LaPt₄Pd (P6/mmm) / PBEsol / elastic constant C33 355.2 GPa / elastic constant C44 77.93 GPa / highest zone-centre vibration of the computed cell 251.4 cm⁻¹ / Poisson's ratio (Hill average) 0.316 / longitudinal speed of sound in a polycrystal 4.401 km/s / transverse speed of sound in a polycrystal 2.282 km/s
AgCuSnTe₃ (P2₁/m) / HSE06 / density of states within about 0.4 eV of the Fermi level 0.411 states/eV per atom
Y₂Zn₆Ge₃ (10-10) surface (P-62m), 19.4 Å film / r2SCAN+rVV10 / work function 3.9 eV
HfVF6 (Fm-3m) / r2SCAN / largest spin moment on one atom 2.416 μB
AgC₂N₂H₄S (P-1), neutral vacant Ag site (VAg), 60-atom cell / PBEsol / mean outward shift of the defect site's first shell of neighbours 0.131 Å / largest shift of a host atom 0.492 Å
BaMgAsH (P3m1) / SevenNet-0 (machine-learned potential) / bulk modulus 35 GPa
Mg₃CdZn₃O₇ (R3m), neutral Mg-on-Zn antisite defect (MgZn) (site 1 of 3), 42-atom cell, from the pure elements / LDA (remark: doubtful: it includes the strain energy of another functional's geometry) / formation energy -2.1 eV
CaLa₂Se₄ (P2/m), neutral vacant Ca site (VCa), 28-atom cell, from the pure elements / r2SCAN / formation energy 6.6 eV
Si₄CSn₃ (Cm) / MACE-MPA-0 (machine-learned potential) / formation energy 0.3 eV/atom
ordered In₀.₂₅Ga₀.₂₅Al₀.₅Sb (Amm2), neutral Cu in an interstitial position (Cuᵢ), 32-atom cell, from the pure elements / LDA (remark: doubtful: it includes the strain energy of another functional's geometry) / formation energy 1.4 eV
RhIr₂Te₆ (100) surface (C2/m), 10.0 Å film / r2SCAN+D3(BJ) / surface energy 0.8 J/m2
Ba₅InSi₂ (I4/mcm), neutral vacant Si site (VSi), 32-atom cell, from the pure elements / HSE06 (remark: doubtful: it includes the strain energy of another functional's geometry) / formation energy 1.3 eV
CuAlBr4 (C2) / GW (G0W0 from HSE06) / onset of strong absorption (10 per μm) 6.018 eV / reflectance at 589 nm 9.012 % / refractive index at 589 nm 1.858 / extinction coefficient at 589 nm 0.000 / refractive index at 193 nm 2.271 / extinction coefficient at 193 nm 0.251
ordered BaSn₀.₅Ge₀.₅O₃ (P2₁) / LDA (remark: doubtful: it includes the strain energy of another functional's geometry) / energy of mixing from BaGeO3 and BaSnO3 in the P212121 structure 6.651 meV/atom
Hf₃VAl₂C₂ (P3m1), neutral vacant Al site (Va_Al) (next to 6 Al and 6 Hf), 32-atom cell / MS0 / density of states within about 0.4 eV of the Fermi level 0.423 states/eV per atom / spin polarisation near the Fermi level 8.23 % / largest spin moment on one atom 0.888 μB
LiCrGe₂O₆ (C2/c) / HSE06 / largest spin moment on one atom 2.551 μB; vs experiment: LiCrGe2O6 (P21/c): ordered moment = 2.33 μB (for Cr)
Ag₂CdSiSe₄ (I-42m) / r2SCANh / theoretical widest gap near the Fermi level 1.349 eV / theoretical gap between filled and empty levels 1.349 eV
ZrNi2Al5 (I4/mmm), (100) surface, 4.0 Å film / PBEsol / work function 4.4 eV
CsHSe (P-1), neutral vacant Cs site (VCs), 36-atom cell / PBEsol / mean outward shift of the defect site's first shell of neighbours -0.068 Å / largest shift of a host atom 0.780 Å
α′-Ag3In (Pm-3m), Lu substituting for Ag, 1 in 24 / r2SCAN-L (remark: doubtful: it includes the strain energy of another functional's geometry) / substitution energy -0.7 eV
pyrochlore Lu₂Ir₂O₇, P atom occupying an O lattice site (PO) (next to 4 Lu), 1 in 28 / r2SCAN / lattice constant a 10.19 Å / mean distance from the doped site to its 4 nearest neighbours 2.484 Å / change in volume per atom 3.765 %
ordered Fe₃Si₀.₇₅Ge₀.₂₅ (Pm-3m) / SevenNet-0 (machine-learned potential) / shear modulus (Hill average) 48.05 GPa / Young's modulus (Hill average) 132.2 GPa / highest zone-centre vibration of the computed cell 330.7 cm⁻¹ / energy of mixing from Fe3Ge and Fe3Si in the Fm-3m structure -1.643 meV/atom / Poisson's ratio (Hill average) 0.375 / longitudinal speed of sound in a polycrystal 5.609 km/s
MgGa₅ (R32) / LDA / density of states within about 0.4 eV of the Fermi level 0.377 states/eV per atom
AgSnMnTe3 (P21/m), (010) surface, 8.1 Å film / r2SCAN / theoretical band gap 0.0 eV